Simulation summary

[HSE06@PBE] Ga8P7As in R3: computed smallest direct gap = 0.581 eV
[r2SCAN meta-GGA] GaAl3N4 in P-4m2 (remark: doubtful): hole mass (harmonic mean over directions) = 0.673 m_e
[HSE06@PBE] Tl2O (dithallium oxide), isolated sheet: ionization potential = 5.31 eV
[MS2] Cd2PbSe3 in I-4m2: volume = 31.8 Å³ per atom
[DFT-LDA] FeMnCdPb in P4mm, pressurized to 4.5 GPa: density of states within about 0.2 eV of the Fermi level = 0.852 states/eV per atom, mean Fermi velocity = 2.688 10⁵ m/s, spin polarisation near the Fermi level = -64.40 %, largest spin moment on one atom = 3.733 μB
[WC] Pb2SnTiO6 in Amm2: volume = 13.3 Å³ per atom
[vdW-DF-cx] PtNi3SiGe3 in Pm (remark: doubtful: it includes the strain energy of another functional's geometry): formation energy = -0.37 eV per atom
[PET-OMat-S (machine-learned potential)] cubic germanium(II) selenide, pressurized to 1 GPa: volume = 22.3 Å³ per atom [measured: GeSe (Pnma) at ambient pressure: volume = 22.57 Å³/atom (diffraction)]
[DFT (PBEsol)] MgSiO3 (magnesium metasilicate) in C2/m (remark: doubtful): hole mass (harmonic mean over directions) = 7.928 m_e
[MACE-MPA-0 (machine-learned potential)] CrMnTe2 in Imm2: volume = 23.4 Å³ per atom
[SevenNet-0+D3(BJ) (machine-learned potential)] In6AlPAs6 in Cm, +2% biaxial strain in the (010) plane: energy relative to the unstrained cell = 5.714 meV/atom, mean in-plane stress, positive in tension = 1.679 GPa
[DFT (PBEsol)] BaCaNI in Pmm2, pressurized to 4 GPa: computed band gap = 0.00 eV
[MACE-MPA-0 (machine-learned potential)] Cd2SnGeO6 in R3: shear modulus (Hill average) = 74.52 GPa, Young's modulus (Hill average) = 192.3 GPa, elastic constant C11 = 298.2 GPa, elastic constant C12 = 133.2 GPa, elastic constant C13 = 91.97 GPa, elastic constant C33 = 192.2 GPa
[LAK] Ti2Al3 in R-3m (remark: doubtful: it includes the strain energy of another functional's geometry): formation energy = -0.16 eV per atom
[mBJ] SrFe2HfO6 in R3 (remark: doubtful): hole mass (harmonic mean over directions) = 3.041 m_e
[DFT (PBEsol)] double perovskite Cs2AgInF6 in Fm-3m: lowest optical phonon at the zone centre (negative if imaginary) = 55.59 cm⁻¹, mean electronic relative permittivity = 2.734, long-wavelength refractive index (mean over directions) = 1.653, birefringence (extraordinary less ordinary index) = 0.000
[DFT (PBE)] CuAu-ordered InGaP2 in P-4m2, +1.5% biaxial strain in the (001) plane (remark: doubtful): mean electronic relative permittivity = 11.90
[CHGNet 0.3.0 (machine-learned potential)] MnTi2SnO6 in R3: elastic constant C44 = 30.97 GPa, Poisson's ratio (Hill average) = 0.342, longitudinal speed of sound in a polycrystal = 5.708 km/s, transverse speed of sound in a polycrystal = 2.799 km/s, elastic Debye temperature = 410.4 K
[DFT (PBEsol)] LiAgIn2Te4 in I-4 (remark: doubtful): static dielectric constant = 11.8
[rVV10] MgGe2PbO5 in P3m1, in the MgGe2SnO5 lattice: mean distance to the nearest neighbour = 2.086 Å, mean distance from the Pb site to its 6 nearest neighbours = 2.228 Å
[revTPSS] Ge2BiGaS5 in P3m1: density of states within about 0.2 eV of the Fermi level = 0.212 states/eV per atom
[DFT-LDA] RhCo in Imma (remark: doubtful: the cells may be in different spin or electronic states, so their differences needn't come from the stated change): energy relative to the R-3m order = 3.980 meV/atom
[PET-OMAD-S (machine-learned potential)] InGaNSb in P3m1: elastic constant C44 = 12.03 GPa
[AM05] PbZnTe2 in R-3m: computed band gap = 0.00 eV